Simulation summary

Within BEEF-vdW, Cd4O3S (space group I-42m) (at 12 GPa) is found to have a cell volume per atom of 15.4 Å3/atom.
rhombohedral Ag₄CaSb₂ (space group R3̄m, no. 166) was studied in r²SCAN, where its cell volume per atom equals 22.4 Å3/atom.
Nb4VCrC2N4 (space group Cm) was studied in r²SCAN, where its cell volume per atom equals 10.2 Å3/atom.
K2MgGeTe4 (space group I-42m) was studied in HISS, where its cell volume per atom equals 33.6 Å3/atom.
Within LDA, rhombohedral CaB₂ZrO₆ (space group R3̄c, no. 167) is found to have a cell volume per atom of 11.0 Å3/atom.
orthorhombic IrPdGeSi (space group Pmn2₁, no. 31) was studied in optB86b-vdW, where its cell volume per atom equals 15.3 Å3/atom.
In the lab, unstrained BN (F-43m) shows a volume of 5.91 Å³/atom (diffraction). w-boron nitride (space group P6₃mc, no. 186) (under uniaxial strain of -3% in the [112̄0] direction) was studied in rSCAN, where its cell volume per atom equals 5.7 Å3/atom.
Within HSE06, monoclinic BaSiSe₃ (space group C2/m, no. 12) is found to have a cell volume per atom of 29.4 Å3/atom.